Calculated properties

| formula | space group | system | theory | remark | work function φ [eV] | measured |
|---|---|---|---|---|---|---|
| Sn$_{2}$Zr | Fddd, orthorhombic | (010) slab, 7.3-Å-thick slab | PBE | - | 4.3 | - |
| HfCaRb$_{2}$Se$_{4}$ | C2/m, monoclinic | (010) slab, 6.1-Å-thick slab | PBEsol | - | 3.8 | - |
| 1T-NbSe2 | P-3m1 | sheet, 2 layers | PBE+D3(BJ) | - | 5.0 | NbSe2 (P63/mmc): work function = 5.9 eV |
| Zr$_{3}$CN$_{2}$ | Immm, orthorhombic | (001) slab, 19.5-Å-thick slab | PBEsol | - | 2.5 | - |
| rock-salt HfC | Fm-3m, cubic | (110) slab, 6.5-Å-thick slab | PBE | - | 3.3 | HfC (Fm-3m): work function = 3.4 eV |
| Ni$_{2}$CoSi$_{6}$ | Immm, orthorhombic | (100) slab, 7.6-Å-thick slab | PBEsol | - | 5.0 | - |
| BiSbSTe2 | - | P substituting for Te (next to 2 Bi and 1 Sb) in a sheet, 25% P | LAK | doubtful | 5.0 | - |
| LiC6 | P6/mmm | (10-10) surface, 7.5 Å film | PBE | - | 5.5 | - |
| WC-type NbN | P-6m2, hexagonal | (11-20) slab, 8.9-Å-thick slab | r2SCAN | - | 4.1 | NbN (phase not stated): work function = 3.92 eV |
| Ni | - | (0001) film, about 8 Å thick | PBE | - | 5.1 | - |
| Fe$_{6}$SSe$_{5}$ | Pm, monoclinic | two-dimensional crystal, 1L | rev-vdW-DF2 | doubtful | 4.7 | - |
| Mo3B2 | P4/mbm | (100) surface, 6.0 Å film | LDA | - | 4.5 | - |
| CaB$_{6}$ | Pm-3m, cubic | (110) slab, 14.6-Å-thick slab | LDA | - | 5.3 | CaB6 (Pm-3m): work function = 2.86 eV (thermionic emitter) |
| Zn2PBr | R3m | sheet, 4 layers | LDA | doubtful | 4.3 | - |
| BaZn2Sn2 | P4/nmm | (100) surface, 7.1 Å film | PBEsol | - | 3.9 | - |
| NbP | I4$_{1}$md, tetragonal | (100) slab, 6.7-Å-thick slab | rev-vdW-DF2 | - | 4.9 | - |
| MoCr2Ge6 | C222 | (001) surface, 6.7 Å film | PBE | doubtful | 4.4 | - |
| TaN | P-62m, hexagonal | (10-10) slab, 12.0-Å-thick slab | PBEsol | - | 4.4 | TaN (phase not stated): work function = 4.3 eV (film, approximate, gate metal) |
| NiPtCoRu | P4mm, tetragonal | (110) slab, 3.7-Å-thick slab | r2SCAN | doubtful | 5.0 | - |
| fluorite-type CoSi$_{2}$ | - | (110) slab, 9.4-Å-thick slab | PW91 | - | 4.9 | CoSi2 (Fm-3m): work function = 4.55 eV (polycrystal) |
| CuNi | - | (11-20) thin film, thickness ≈ 7 Å, indexed as {110} in the underlying cubic cell, Ag substituted for the outermost Cu | LDA | - | 4.4 | - |
| AlRu$_{2}$Nb | Fm-3m, cubic | (110) slab, 6.6-Å-thick slab | PBEsol | - | 4.6 | - |
| InSc$_{2}$ | P6$_{3}$/mmc, hexagonal | (10-10) slab, 13.0-Å-thick slab | PBEsol | - | 3.8 | - |
| α-B | R-3m | (0001) surface, 4.2 Å film | PBE | - | 5.2 | B (phase not stated): work function = 4.5 eV (photoelectric) |